{"formula": "zincblende aluminum phosphide", "sg": "#216", "case": "under 0.5 GPa pressure", "xc": "LDA", "calculated direct band gap [eV]": 3.293, "expt.": "AlP (F-43m) at ambient pressure: smallest direct gap 3.62 eV"}
{"formula": "Al2BP3", "sg": "#119", "case": "ε_[100] = +0.5%, uniaxial", "xc": "optB86b-vdW", "calculated direct band gap [eV]": 0.985}
{"formula": "TiRu3", "sg": "I4/mmm", "case": "on the lattice of TiAl3", "xc": "revPBE", "DOS within ~0.2 eV of EF [states/eV per atom]": 1.338, "average vF [10⁵ m/s]": 3.003}
{"formula": "wurtzite ZnO", "sg": "P63mc", "xc": "GW (G0W0@PBE)", "calculated band-gap energy [eV]": 1.90, "expt.": "band gap 3.3 eV (298 K)"}
{"formula": "MoRu2", "sg": "I4/mmm", "xc": "GGA-PBEsol", "atomic volume [Å^3/atom]": 14.1}
{"formula": "ZrMoC", "sg": "#109", "xc": "GGA-PBEsol", "room-temperature resistivity [micro-ohm cm]": 86.9}
{"formula": "rhombohedral Al4C3", "sg": "R-3m", "case": "+0.75% uniaxial strain along [0001]", "xc": "GGA-PBEsol", "lowest zone-center optical phonon frequency (negative if imaginary) [cm-1]": 166.8, "orientation-averaged phonon thermal conductivity at 300 K [W/m-K]": 25.47, "in-plane (⊥ c) lattice thermal conductivity at 300 K [W/m-K]": 26.45, "c-axis lattice thermal conductivity at 300 K [W/m-K]": 23.51, "κl,avg (300 K, no isotope scattering) [W/m-K]": 25.52}
{"formula": "NaBiS2", "sg": "R-3m", "xc": "PET-OMat-S (machine-learned potential)", "atomic volume [Å^3/atom]": 24.4}
{"formula": "zinc-blende AlAs", "sg": "F-43m", "case": "-3% uniaxial strain along [111]", "xc": "LDA", "calculated band-gap energy [eV]": 1.22, "expt.": "unstrained AlAs (F-43m): band gap 2.16 eV (approximate)"}
{"formula": "tetragonal yttrium dicarbide", "case": "under 6 GPa pressure", "xc": "SevenNet-0 (machine-learned potential)", "atomic volume [Å^3/atom]": 13.4, "expt.": "YC2 (I4/mmm) at ambient pressure: volume 13.95 Å³/atom (diffraction)"}
{"formula": "dibarium nitride", "sg": "#166", "xc": "r²SCAN", "DOS within ~0.2 eV of EF [states/eV per atom]": 0.514, "average vF [10⁵ m/s]": 3.162, "Drude ħω_p (rms average over x, y and z) [eV]": 2.124, "free-carrier plasma energy in the ab plane [eV]": 2.569, "c-axis Drude plasma frequency [eV]": 0.578, "ρ × λ (directional average) [10⁻¹⁶ Ω m²]": 37.55}
{"formula": "hexagonal lanthanum chloride", "xc": "GGA-PBE", "C33 [GPa]": 64.54, "C44 [GPa]": 22.22, "Poisson's ratio νH in the Hill approximation": 0.284, "isotropic aggregate VP [km/s]": 3.774, "isotropic aggregate VS [km/s]": 2.072, "Debye temperature ΘD from the average sound velocity [K]": 228.1, "expt.": "Debye temperature 119 K (calorimetric, from heat capacity below 20 K, uncertainty 8 K)"}